DFT (r2SCAN) gives PtIr2Cr3Zr6 in Cmmm a magnetic moment of 0.25 Bohr magnetons per atom.
vdW-DF3-opt1 gives antifluorite dimagnesium carbide (+3% isotropic strain within the (001) plane) an atomic volume of 14.1 Å3/atom.
DFT (LDA) gives In6Rh in P4/mmm (remark: doubtful: it includes the strain energy of another functional's geometry) an enthalpy of formation of -0.09 eV/atom.
DFT (r2SCAN) gives Al2SiSe in I-42d (same cell size and shape as Al2SiTe) a theoretical energy band gap of 1.66 eV.
DFT (r2SCAN) gives PdTa5 in Cmmm a wavenumber of the lowest-lying optical phonon at the Brillouin zone centre (negative if imaginary) of 92.89 cm⁻¹.
PET-MAD-S 1.6 (machine-learned potential) predicts that BaNa4Sb2 in R-3m has an atomic volume of 31.6 Å3/atom.
DFT (r2SCAN) predicts that Al2SSe2 in Cc (-2% isotropic strain within the (010) plane) has a d_max from Se to its first coordination shell of 2.432 Å and an out-of-plane strain ε⊥ for the (010) orientation of 1.193 %.
DFT (PBEsol) gives BeCN2 in I-42d a static dielectric constant of 6.7.
DFT (LDA) gives Bi2Sr2O7 in Imma (+0.5% isotropic strain within the (010) plane) a theoretical smallest valence-to-conduction band gap at the same k-point of 0.668 eV.
rVV10 gives Zn2Mg3Ag in Amm2 an electronic DOS in a window of about ±0.4 eV centered on the Fermi energy of 0.297 states/eV per atom and an enthalpy of mixing ΔH_mix from the P-62m end members AgZn5 and AgMg5 of -51.88 meV/atom.
hybrid DFT (HSE06) gives gallium antimonate in P2/c an enthalpy of formation of -1.62 eV/atom.
DFT (PBEsol) predicts that Zn2Pd3Hf in P4/mmm has an atomic volume of 15.2 Å3/atom.
DFT (r2SCAN) gives Ga5C3N in P63mc an atomic volume of 12.2 Å3/atom.
DFT (PBEsol) predicts that W2InYO8 in P-3m1 has an ε∞ (isotropic average) of 3.424, a static refractive index n(0) averaged over directions of 1.850 and a linear birefringence (e-ray index minus o-ray index) of -0.086.
hybrid DFT (HSE06) predicts that Mg2YN in R-3m has an enthalpy of formation of -0.28 eV/atom.
PET-MAD-S 1.6 (machine-learned potential) gives Mg4TeSe3 in Pm-3m an atomic volume of 22.0 Å3/atom.
DFT (PBEsol) gives HgCs2GeCl6 in Fm-3m a CBM effective mass of 0.22 m0.
hybrid DFT (HSE06) gives Hf3SrBaS8 in Cm a theoretical energy band gap of 2.60 eV.
DFT (PBEsol) gives NbTaSr2O7 in Cm a bulk modulus K of 86 GPa.
DFT (PBEsol) predicts that Pd4Si3Ge in Pm has a Debye temperature from elastic constants of 385.3 K.
MACE-MPA-0 (machine-learned potential) gives Pd2PtHf in I4/mmm an atomic volume of 16.5 Å3/atom.
DFT (LDA) predicts that CsAuHgTe2 in Cmme (remark: doubtful: it includes the strain energy of another functional's geometry) has an enthalpy of formation of -0.39 eV/atom.
DFT (r2SCAN) predicts that Hg3GaNi2Co2 in Fmmm (remark: doubtful: the cell and its end members may not have kept one structure) has an enthalpy of mixing ΔH_mix from the P4/mmm end members CoNiGa2 and CoNiHg2 of 77.89 meV/atom.
DFT (PBEsol) gives SnCd4Te5 in R-3m (same cell size and shape as Pb4SnTe5) a theoretical energy band gap of 0.00 eV.
DFT (PBEsol) predicts that Al5PAs3Sb in Imm2 (remark: doubtful) has an ε∞ (isotropic average) of 9.873 and a static refractive index n(0) averaged over directions of 3.142.
mBJ predicts that RbClF in I4/mmm (same cell size and shape as KClF) has a theoretical smallest valence-to-conduction band gap at the same k-point of 4.460 eV.
HISS+SOC predicts that Zn2BaGe2 in I4/mmm has an electronic DOS in a window of about ±0.2 eV centered on the Fermi energy of 0.110 states/eV per atom.
PET-OMat-S (machine-learned potential) predicts that AlHfBi in P4/nmm has an enthalpy of formation of -0.08 eV/atom.
DFT (r2SCAN) gives boron nitride in F-43m (+1.2% [001] uniaxial strain) an atomic volume of 5.9 Å3/atom. When unstrained BN (F-43m) is measured, the volume is 5.91 Å³/atom (diffraction).
HSE03 predicts that CuCo2Nb in Fm-3m has a Poisson's ratio from the Hill-averaged bulk and shear moduli of 0.336.
HSE03 gives Pb2SiGe3 in P3m1 a wavenumber of the lowest-lying optical phonon at the Brillouin zone centre (negative if imaginary) of 30.98 cm⁻¹.
HLE16 gives AlGaBaS4 in P4/nbm a directional harmonic mean hole mass ⟨1/mh*⟩⁻¹ of 1.137 m0.